Computed values

Compound & Space group & System & Functional & Result & experimental value \\
\hline
rhombohedral K$_{3}$Na$_{3}$Bi$_{7}$Te$_{14}$ & R$\bar{3}$, #148 & (0001) facet & r²SCAN+rVV10 & WF 3.7 eV & - \\
triclinic Fe$_{3}$Al$_{2}$Si$_{3}$ & P$\bar{1}$, #2 & neutral Fe vacancy (V$_{\mathrm{Fe}}$) & r²SCAN with the RPA's correction & V_Fe formation energy (RPA-corrected) 1.85 eV & - \\
rhombohedral Sc$_{12}$Ga$_{3}$SbO$_{24}$ & R3, #146 & - & HSE06 & cell volume per atom 12 Å³/atom & - \\
monoclinic Cs$_{2}$BeI$_{4}$ & P2$_{1}$/m, #11 & wavelength: 170, thickness: 100, diameter: 30, bias: 2, gap: G0W0, bands: semilocal & AMSET (on r²SCAN's bands) & electron mobility in the photodiode 14.3 cm²/(V s); μ$_{p}$ in the photodiode 2.5 cm²/(V s) & - \\
Na2ZnF4 & Fd-3m & - & HSE06 & computed band-gap energy 7.2 eV & - \\
orthorhombic Ca$_{2}$Y$_{2}$O$_{5}$ & Cmcm, #63 & - & r2SCAN & self-trapped hole (STH) binding energy 0.72 eV; position of the hole polaron level relative to the valence band edge 1.90 eV & - \\
TiNiSi-type LaPtSn & - & H interstitial (H$_{\mathrm{i}}$) & r2SCAN & E$_{b}$ of one added H atom 0.40 eV; partial atomic volume of a single added H atom 2.2 Å³; H-induced change in net cell magnetic moment (one atom added) 0.00 μ_B & - \\
orthorhombic ZnBeS$_{2}$ & Pmn2$_{1}$, #31 & - & HSE06 with spin-orbit coupling where it matters, at 300 K & density of states effective mass of holes calculated with the HSE06 hybrid functional 1.03 m_e & - \\
Cs2Sc18S21 & P-62m & - & r2SCAN & modulus of rigidity (G) 41 GPa; E 102 GPa & - \\
orthorhombic VCoB$_{3}$ & Cmcm, #63 & - & r2SCAN & cell volume per atom 8 Å³/atom & volume = 7.95 Å³/atom (diffraction) \\
brannerite-type ZnV$_{2}$O$_{6}$ & - & (100) facet & r2SCAN & surface energy γ 0.7 J/m2 & - \\
CaSi2O5 & Pnma & - & r²SCAN+rVV10 & D$_{calc}$ 2.91 g/cm³; decomposition energy (negative if stable) 68 meV atom⁻¹; E$_{coh}$ 6.41 eV per atom & - \\